lanthanum orthoniobate [P-4m2] by PBE0@PBE → calculated smallest direct gap 4.691 eV [measured: LaNbO4 (monoclinic fergusonite, C2/c): band gap = 4.35 eV (powder, UV-vis diffuse reflectance)]
forsterite (dimagnesium silicate) [Pnma], +0.8% uniaxial strain along [100] by DFT (PBEsol) → calculated smallest direct gap 4.696 eV [measured: unstrained Mg2SiO4 (forsterite, olivine, Pnma): band gap = 8.8 eV (approximate)]